With DFT (LDA), we obtain for the Pb_Na defect (site 1 of 2) in Na2TlSbI6 in R3, no. 146 (substitution level 1/8) a computed widest gap near the Fermi level of 1.685 eV and a computed gap between filled and empty levels of 0.000 eV.
Calculations on SrHfO3 in Cmcm with DFT-HSE06 yield a computed widest gap near the Fermi level of 5.595 eV and a computed gap between filled and empty levels of 5.595 eV. In experiments on SrHfO3 (cubic perovskite, Pm-3m), the band gap is 6.1 eV.
Calculations on the neutral V_N defect (site 6 of 8) in ScInAl6N8 in P3m1, no. 156 (periodic cell with 64 atoms) with DFT (LDA) yield a computed widest gap near the Fermi level of 1.513 eV and a computed gap between filled and empty levels of 0.000 eV.
With DFT-HSE06, we obtain for FrAuCl3 in I4/mmm, no. 139 a computed widest gap near the Fermi level of 1.986 eV and a computed gap between filled and empty levels of 1.522 eV.
With DFT-HSE06, we obtain for a neutral Ba vacancy in Ba3ZnO4 in R-3c (32-atom cell) a computed widest gap near the Fermi level of 2.841 eV, a computed gap between filled and empty levels of 0.778 eV, a net spin moment of the cell of 2 μB and a largest spin moment on one atom of 0.615 μB.
Calculations on the As_Mo defect in zirconium molybdate in P-3m1, no. 164 (dopant: As, 25%) with HSE06+D3(BJ) yield a computed widest gap near the Fermi level of 2.893 eV, a computed gap between filled and empty levels of 1.344 eV, a net spin moment of the cell of 1 μB and a largest spin moment on one atom of 0.689 μB.
With GFN1-xTB (tight binding), we obtain for the neutral V_S defect (site 6 of 10) in W4MoS10 in R3m, no. 160 (periodic cell with 45 atoms) (remark: doubtful: it relaxed to a cell whose proportions differ from the given one's by over 8%) a computed widest gap near the Fermi level of 0.368 eV and a computed gap between filled and empty levels of 0.191 eV.
With HISS, we obtain for CaP2O4H4 in C2/c, no. 15 a computed widest gap near the Fermi level of 7.842 eV and a computed gap between filled and empty levels of 7.842 eV.
Calculations on monoclinic gallium(III) sulfide with DSH yield a computed widest gap near the Fermi level of 3.529 eV and a computed gap between filled and empty levels of 3.529 eV. Experiment gives Ga2S3 (Cc) a band gap of 3.4 eV.
Calculations on Te substituting for S (site 2 of 5) in ZrSn2S5Se in Cm (1 in 15) with DFT-r2SCAN yield a computed widest gap near the Fermi level of 0.723 eV and a computed gap between filled and empty levels of 0.723 eV.
Calculations on arsenic triselenide in C2/m, no. 12 with optB88-vdW yield a computed widest gap near the Fermi level of 0.586 eV and a computed gap between filled and empty levels of 0.586 eV. Experiment gives As2Se3 (amorphous) an optical gap of 1.76 eV (Tauc plot).
With DFT-r2SCAN, we obtain for the Fe_Mn defect in lithium manganese phosphate in Cmcm, no. 63 (substitution level 1/4) (remark: not the ground state; doubtful) a computed widest gap near the Fermi level of 1.306 eV.
Calculations on brownmillerite Sr2In2O5 in Ima2 with DFT-HSE06 yield a computed widest gap near the Fermi level of 2.355 eV and a computed gap between filled and empty levels of 2.355 eV.
With DD-RSH-CAM, we obtain for Se substituting for S (site 1 of 3) in In2S3 in I41/amd (1 in 24) a computed widest gap near the Fermi level of 1.946 eV and a computed gap between filled and empty levels of 1.946 eV. In the lab, undoped In2S3 (I41/amd) shows a band gap of 2.1 eV.
Calculations on CdZn3Te4 in P-4m2, no. 115 with PBEsol0 yield a computed widest gap near the Fermi level of 2.466 eV and a computed gap between filled and empty levels of 2.466 eV.
Calculations on the neutral Al_In defect in In2Ga4AlSb7 in Imm2, no. 44 (periodic cell with 28 atoms) with HSE12s yield a computed widest gap near the Fermi level of 0.809 eV and a computed gap between filled and empty levels of 0.809 eV.
With DFT-HSE06, we obtain for Ga substituting for Mg in Mg6TiO8 in Fm-3m (1 in 24) a computed widest gap near the Fermi level of 4.367 eV, a computed gap between filled and empty levels of 0.133 eV, a net spin moment of the cell of 1 μB and a largest spin moment on one atom of 0.363 μB.
With DFT-HSE06, we obtain for the Lu_Bi defect in Bi2Si3O9 in P63/m, no. 176 (substitution level 1/4) a computed widest gap near the Fermi level of 4.944 eV and a computed gap between filled and empty levels of 4.944 eV.
Calculations on the neutral V_Mg defect (site 3 of 3) in Mg3CdZn3O7 in Cm, no. 8 (periodic cell with 28 atoms) with DFT-HSE06 yield a computed widest gap near the Fermi level of 0.965 eV, a computed gap between filled and empty levels of 0.367 eV, a net spin moment of the cell of 2 μB and a largest spin moment on one atom of 0.495 μB.
With DFT-HSE06, we obtain for the Mg_Li defect in LiTiIrSi in F-43m, no. 216 (substitution level 1/16) a computed widest gap near the Fermi level of 1.776 eV and a computed gap between filled and empty levels of 0.000 eV.
Calculations on MgCd2Zn2Se5 in R3m, no. 160 with r2SCAN+D3(BJ) yield a computed widest gap near the Fermi level of 1.414 eV and a computed gap between filled and empty levels of 1.414 eV.
With DFT-HSE06, we obtain for BaZrO3 in R-3c a computed widest gap near the Fermi level of 4.724 eV and a computed gap between filled and empty levels of 4.724 eV. Experiment gives BaZrO3 (cubic perovskite, Pm-3m) a band gap of 5.3 eV.
With HSE03+SOC, we obtain for the Cu_Li defect in LiNbO3-type lithium tantalate (substitution level 1/14) a computed widest gap near the Fermi level of 2.822 eV and a computed gap between filled and empty levels of 2.822 eV. As measured, undoped LiTaO3 (R3c) has a band gap of 4.6 eV.
With DFT-r2SCAN, we obtain for Al substituting for Ga in Ga2Si2O7 in P21/c (1 in 8) a computed widest gap near the Fermi level of 4.718 eV and a computed gap between filled and empty levels of 4.718 eV.
Calculations on the neutral V_F defect in potassium hexafluoroiridate(IV) in P-3m1, no. 164 (periodic cell with 27 atoms) with DFT-HSE06 (remark: doubtful) yield a computed widest gap near the Fermi level of 1.761 eV.
With DD-RSH-CAM, we obtain for In5GaSe6 in P3m1, no. 156 a computed widest gap near the Fermi level of 1.332 eV and a computed gap between filled and empty levels of 1.332 eV.
Calculations on MgCd2Hg2Te5 in Cm, no. 8 with AM05 yield a computed widest gap near the Fermi level of 0.485 eV and a computed gap between filled and empty levels of 0.485 eV.
With DFT-HSE06, we obtain for the S_O defect (site 2 of 3) in β-K2SO4-type barium orthosilicate (substitution level 1/16) a computed widest gap near the Fermi level of 5.859 eV and a computed gap between filled and empty levels of 5.859 eV.
Calculations on a neutral S vacancy (site 1 of 3) in BaMgSiS4 in P21/m (28-atom cell) with DFT-HSE06 yield a computed widest gap near the Fermi level of 3.287 eV and a computed gap between filled and empty levels of 3.287 eV.
Calculations on Na substituting for Cu in chalcopyrite CuGaS2 in I-42d (1 in 10) with DFT-HSE06 yield a computed widest gap near the Fermi level of 2.195 eV and a computed gap between filled and empty levels of 2.195 eV. As measured, undoped CuGaS2 (chalcopyrite, I-42d) has a band gap of 2.5 eV (298 K, direct).
With r2SCAN+D3(BJ), we obtain for the Se_Te defect in SiTeI in C2/m, no. 12 (dopant: Se, 5.56%) a computed widest gap near the Fermi level of 1.400 eV and a computed gap between filled and empty levels of 1.400 eV.
With DFT-HSE06, we obtain for calcium stannate in Pnma, no. 62 a computed widest gap near the Fermi level of 4.186 eV and a computed gap between filled and empty levels of 4.186 eV. Measurements on CaSnO3 (Pnma) find an optical gap of 4.44 eV (at an unstated temperature).